{"compound": "Si₂CO₆", "space_group": "C2, monoclinic", "method": "LDA", "volume [Å³ per atom]": 10.1}
{"compound": "Ca₆O₄SeS", "space_group": "P-3m1, trigonal", "method": "SevenNet-0 (machine-learned potential)", "volume [Å³ per atom]": 17.4}
{"compound": "ordered Cd₀.₂Zn₀.₈S₀.₈Se₀.₂", "space_group": "R3m, rhombohedral", "system": "uniaxially strained by -3.6% along [11-20]", "method": "MACE-MPA-0 (machine-learned potential)", "volume [Å³ per atom]": 21.7}
{"compound": "Hf6AlC7", "space_group": "R-3m", "method": "GGA-PBE", "volume [Å³ per atom]": 12.2}
{"compound": "Ti₄CN₃", "space_group": "Cmmm, orthorhombic", "method": "GGA-PBEsol", "volume [Å³ per atom]": 9.4}
{"compound": "delta-TaN", "observed": "TaN (P6/mmm): volume 11.31 Å³/atom (diffraction)", "method": "GGA-PBE", "volume [Å³ per atom]": 10.8}
{"compound": "AgGaO2", "space_group": "P4/mmm", "observed": "AgGaO2 (Pna21): volume 13.59 Å³/atom (293 K, diffraction)", "method": "rev-vdW-DF2", "volume [Å³ per atom]": 12.9}
{"compound": "MgCoSn₂H₆", "space_group": "Amm2, orthorhombic", "method": "GGA-PBE", "volume [Å³ per atom]": 11.7}
{"compound": "TaS₂", "space_group": "R-3m, rhombohedral", "system": "(0001) in-plane biaxial strain of -1.5%", "observed": "unstrained TaS2 (Fmm2): volume 35.06 Å³/atom (diffraction)", "method": "vdW-DF-C09", "volume [Å³ per atom]": 18.1}
{"compound": "CdZn2Te3", "space_group": "P3m1", "system": "-2% uniaxial strain along [1-100]", "method": "PET-MAD-S 1.6 (machine-learned potential)", "volume [Å³ per atom]": 30.4}
{"compound": "InBN₂", "space_group": "P3m1, trigonal", "method": "AM05", "volume [Å³ per atom]": 10.5}
{"compound": "TiCoCuAl", "space_group": "Pmm2, orthorhombic", "method": "r²SCAN", "volume [Å³ per atom]": 13.0}
{"compound": "SiGe", "space_group": "P63/mmc", "method": "LDA", "volume [Å³ per atom]": 17.5}
{"compound": "ordered RuGe₀.₇₅Si₀.₂₅", "space_group": "R3, rhombohedral", "system": "(0001) in-plane biaxial strain of -2%", "method": "GGA-PBEsol", "volume [Å³ per atom]": 13.4}
{"compound": "hexagonal WSi₂", "space_group": "P6₂22, hexagonal", "system": "(0001) in-plane biaxial strain of +2.4%", "observed": "unstrained WSi2 (I4/mmm): volume 13.48 Å³/atom (diffraction)", "method": "SevenNet-l3i5 (machine-learned potential)", "volume [Å³ per atom]": 14.0}
{"compound": "ordered Hf₀.₂Ti₀.₈Se₂", "space_group": "P-3m1, trigonal", "system": "(0001) in-plane biaxial strain of -1.5%", "method": "PBE+D3(BJ)", "volume [Å³ per atom]": 20.7}
{"compound": "Ti2SnMoS8", "space_group": "C2/m", "method": "GFN1-xTB (tight binding)", "volume [Å³ per atom]": 18.9}
{"compound": "HfTi₂SiO₈", "space_group": "Pmmm, orthorhombic", "system": "under 2.5 GPa", "method": "LAK", "volume [Å³ per atom]": 10.5}
{"compound": "FeCoB₂", "space_group": "Pmn2₁, orthorhombic", "system": "uniaxially strained by -1.5% along [010]", "method": "CHGNet 0.3.0 (machine-learned potential)", "volume [Å³ per atom]": 7.8}
{"compound": "HfPtS₄", "space_group": "P2/m, monoclinic", "system": "(100) in-plane biaxial strain of +1%", "method": "PBE+D3(BJ)", "volume [Å³ per atom]": 20.0}
{"compound": "C11b MoSi₂", "system": "under 6 GPa", "observed": "MoSi2 (I4/mmm) at ambient pressure: volume 13.42 Å³/atom (diffraction)", "method": "PET-OMAD-S (machine-learned potential)", "volume [Å³ per atom]": 12.9}
{"compound": "VNbCSi", "space_group": "R3m, rhombohedral", "method": "GGA-PBE", "volume [Å³ per atom]": 13.0}
{"compound": "rhombohedral NdOF", "space_group": "R-3m", "observed": "volume 14.74 Å³/atom (diffraction)", "method": "GGA-PBEsol", "volume [Å³ per atom]": 14.3}
{"compound": "GeSi₃C₃Sn", "space_group": "Pmm2, orthorhombic", "method": "GGA-PBE", "volume [Å³ per atom]": 13.8}